DFT results

When CuPbAs (P42/mmc) is calculated with DFT (PBEsol), the density of states within about 0.2 eV of the Fermi level is 0.220 states/eV per atom, the elastic constant C11 is 121.0 GPa, the elastic constant C12 is 28.12 GPa, the elastic constant C13 is 35.41 GPa, the elastic constant C33 is 54.10 GPa and the elastic constant C44 is -2.45 GPa. When Hf₂Ni₂GeSi (Pmn2₁, #31) is calculated with MACE-MPA-0 (machine-learned potential), the bulk modulus is 160 GPa. When YLuO₃ (P3m1, #156) is calculated with revTPSS, the energy of formation is -3.62 eV per atom. Experimentally, KHgI3 (Pna21) has a volume of 46.80 Å³/atom (diffraction). When KHgI₃ (Pm3̄m, #221) is calculated with MACE-MPA-0 (machine-learned potential), the volume is 43.9 Å³ per atom. We ran SCAN on Ga₂AlP₂As (P3m1, #156) and found that its volume is 21.3 Å³ per atom. Experimentally, AgInTe2 (chalcopyrite, I-42d) at ambient pressure has a density of 6.12 g/cm³ (X-ray). When AgInTe2 (P-4m2) (at 0.5 GPa) is calculated with DFT (PBE), the lattice constant a is 4.572 Å, the lattice constant c is 6.560 Å, the density is 5.787 g/cm³, the mean distance to the nearest neighbour is 2.797 Å, the shortest distance from In to its first shell of neighbours is 2.848 Å and the longest distance from In to its first shell of neighbours is 2.848 Å. We ran DFT-LDA on Cs3TaO8 (I-42m) (+1.5% biaxial strain in the (110) plane) and found that its mean electron mass is 1.13 electron masses. When Ge₂As₂Te₅ (P3̄m1, #164) is calculated with HSE06@PBE, the calculated band gap is 0.54 eV.